DFT results

HfSn₂Se₆ (C2/m), freestanding sheet, 2 monolayers by optB88-vdW -> calculated lowest direct band-gap energy E_dir 0.730 eV
Ga4AlSb5 (R3m), (11-20) surface, 6.5 Å film by PBE0 (remark: doubtful: the step to a band edge, which was taken from another method's bands, may not hold here) -> calculated lowest direct band-gap energy E_dir 1.441 eV [measured: Al0.2Ga0.8Sb (alloy, F-43m): band gap 0.94 eV (300 K, cast ingot, p-type 8.6e17 to 2.8e18 cm-3, optical)]
wurtzite InN, (101̄0) surface plane, 9.3 Å thick by HSE06 -> calculated lowest direct band-gap energy E_dir 0.968 eV [measured: bulk InN (P63mc): band gap 0.7 eV (photoluminescence)]
TiPdSi₂ (Pmc2₁), (010) surface plane, 4.8 Å thick by PBEsol -> calculated lowest direct band-gap energy E_dir 0.216 eV
3R-MoS₂ (R3m), freestanding sheet, 3 monolayers by LDA -> calculated lowest direct band-gap energy E_dir 1.637 eV
Janus SnSSe (P3m1), sheet, 4 layers by r2SCAN+rVV10 -> calculated lowest direct band-gap energy E_dir 1.127 eV
tetragonal gamma-LiAlO₂ by HSE06 -> calculated lowest direct band-gap energy E_dir 6.526 eV
MgS (P63mc), (10-10) surface, 6.9 Å film by HSE06@PBE -> calculated lowest direct band-gap energy E_dir 4.237 eV
ordered In₀.₅Ga₀.₅Se (P3̄m1) by PBEsol+D3(BJ) -> calculated lowest direct band-gap energy E_dir 0.368 eV
BiSbS₃ (R3m), freestanding sheet, 1 layer thick by HSE06@PBE -> calculated lowest direct band-gap energy E_dir 1.704 eV
Cu₂SO₄ (Fddd), freestanding sheet, 3 monolayers by PBE0+D3(BJ)-ATM -> calculated lowest direct band-gap energy E_dir 4.101 eV
CuInTe2 (I-42d), (110) surface, 8.9 Å film by r2SCAN -> calculated lowest direct band-gap energy E_dir 0.929 eV [measured: bulk CuInTe2 (chalcopyrite, I-42d): band gap 1.01 eV]
Na₃BiO₄ (I4̄2m), (100) surface plane, 5.2 Å thick by r2SCAN -> calculated lowest direct band-gap energy E_dir 2.211 eV [measured: bulk Na3BiO4 (monoclinic, P2/c): band gap 2.61 eV (powder)]
ordered Ga₀.₅Al₀.₅As (C2), (100) surface plane, 14.2 Å thick by PBE -> calculated lowest direct band-gap energy E_dir 0.892 eV
TiWO₅ (Pmn2₁) by WC -> calculated lowest direct band-gap energy E_dir 1.624 eV
ordered Hf₀.₅Zr₀.₅SnS₄ (Pm), freestanding sheet, 1 layer thick by HSE06@PBE -> calculated lowest direct band-gap energy E_dir 2.601 eV
In4AlAs2Sb3 (Cm), (010) surface, 8.9 Å film by HSE06 -> calculated lowest direct band-gap energy E_dir 1.625 eV
vacancy-ordered double perovskite Cs₂SnCl₆, (110) surface plane, 3.7 Å thick by r2SCAN -> calculated lowest direct band-gap energy E_dir 3.684 eV [measured: bulk Cs2SnCl6 (vacancy-ordered double perovskite, Fm-3m): band gap 3.9 eV]
PbSnO₂ (P4/nmm), freestanding sheet, 1 layer thick by revPBE+D3(BJ) -> calculated lowest direct band-gap energy E_dir 2.833 eV
InGa3AlP5 (R3m) by HSE06 -> calculated lowest direct band-gap energy E_dir 2.091 eV
ScTlSe₂ (R3̄m) by PBE -> calculated lowest direct band-gap energy E_dir 0.984 eV
YTaO₄ (P2/c), (010) surface plane, 10.7 Å thick by LDA -> calculated lowest direct band-gap energy E_dir 4.263 eV [measured: bulk YTaO4 (C2/c): optical gap 5.0 eV (single crystal, absorption edge from Tauc plots of polarized transmittance)]
MoSeTe (P63mc), sheet, 1 layer by r2SCAN -> calculated lowest direct band-gap energy E_dir 1.492 eV
Si₂CGe (P3m1), (112̄0) surface plane, 6.9 Å thick by r2SCAN -> calculated lowest direct band-gap energy E_dir 0.650 eV